First-principles data

UV2 in No. 227 by DFT (r2SCAN) => mean atomic volume 16.0 Å^3/atom
ScInSeTe2 in R-3m, R-3m order with 33% unlike pairs by r2SCAN+D3(BJ) => mean atomic volume 28.9 Å^3/atom
Ba3Ni2O5 in No. 71 by DFT (PBEsol) => mean atomic volume 15.5 Å^3/atom
Y3Ga5O12 in Ia-3d by r2SCANh => mean atomic volume 11.5 Å^3/atom; vs expt.: volume = 11.55 Å³/atom (diffraction)